Task: estimate the PET-OMat-S+D3(BJ) (machine-learned potential) result for KNaSmTaO₅ (space group P4/nmm).
Answer: volume 15 Å^3/atom

Task: estimate the DFT-PBEsol result for Hf₃ZrZn₂In₅ (space group Pm).
Answer: volume 20 Å^3/atom

Q: What does DFT-PBEsol give for orthorhombic RuB₂?
A: The volume is 9 Å^3/atom.
Experimentally, it has a volume of 8.97 Å³/atom (diffraction).

Task: estimate the MACE-MPA-0 (machine-learned potential) result for Cu₇Zn₂Ga₂ (space group Imm2).
Answer: volume 13 Å^3/atom

Task: estimate the AM05 result for BaCrO₄ (space group I4₁/amd).
Answer: volume 18 Å^3/atom
When BaCrO4 (Pnma) is measured, the volume is 15.38 Å³/atom (diffraction).

Task: estimate the r2SCAN+SOC result for ZrTiN (space group Pmmn).
Answer: volume 14 Å^3/atom

Task: estimate the DFT (r2SCAN) result for Li₆TaBiO₈ (space group Fmm2).
Answer: volume 10 Å^3/atom

Q: What does SevenNet-l3i5 (machine-learned potential) give for Cs2CeIBr5 (space group Cm)?
A: The volume is 43 Å^3/atom.

Q: What does PET-OMat-S (machine-learned potential) give for WCo₄ (space group I4/m)?
A: The volume is 12 Å^3/atom.

Task: estimate the DFT (r2SCAN) result for Zr₅NbPt₂ (space group P4̄m2).
Answer: volume 20 Å^3/atom

Task: estimate the hybrid DFT (HSE06) result for Cs₂Rb₂Ag₃AuS₂Se₂ (space group P1) (remark: doubtful: the cells may differ in a second way, such as a distortion that only some of them made, so their differences needn't come from the stated change).
Answer: volume 39 Å^3/atom

Task: estimate the SevenNet-0 (machine-learned potential) result for chalcopyrite CdGeP₂ (space group I4̄2d).
Answer: volume 23 Å^3/atom
In the lab, CdGeP2 (I-42d) shows a volume of 22.15 Å³/atom (diffraction).

Q: What does DFT-PBEsol give for Fe₈Al₂Si (space group C2/m)?
A: The volume is 11 Å^3/atom.

Task: estimate the EAM (force field) result for Fe₅Co₄Pd (space group P4/m).
Answer: volume 12 Å^3/atom

Task: estimate the DFT (r2SCAN) result for Hf₂Ta₆Si₃Ge (space group C2).
Answer: volume 17 Å^3/atom

Q: What does DFT-PBEsol give for Rh₅Pd (space group P4/mmm)?
A: The volume is 14 Å^3/atom.

Q: What does DFT (r2SCAN) give for PdNi₅Te₄Se₄ (space group Imm2)?
A: The volume is 20 Å^3/atom.

Task: estimate the DFT (r2SCAN) result for Ag₃CuIn (space group Pnma).
Answer: volume 17 Å^3/atom

Q: What does r2SCAN+rVV10 give for Fe2Ga2S5 (space group P-3m1) (remark: not the ground state)?
A: The volume is 19 Å^3/atom.

Task: estimate the DFT (r2SCAN) result for Pd₁₀Au₂SbAs (space group I4/mmm).
Answer: volume 17 Å^3/atom

Task: estimate the SevenNet-l3i5 (machine-learned potential) result for Na₃HF₂ (space group P3̄m1).
Answer: volume 13 Å^3/atom

Q: What does hybrid DFT (HSE06) give for Pb3SnS4 (space group P21/m)?
A: The volume is 27 Å^3/atom.

Q: What does DFT (r2SCAN) give for In₂SnGeGa₂Te₆ (space group Amm2)?
A: The volume is 29 Å^3/atom.

Task: estimate the DFT (r2SCAN) result for TiVO₄ (space group Imm2).
Answer: volume 11 Å^3/atom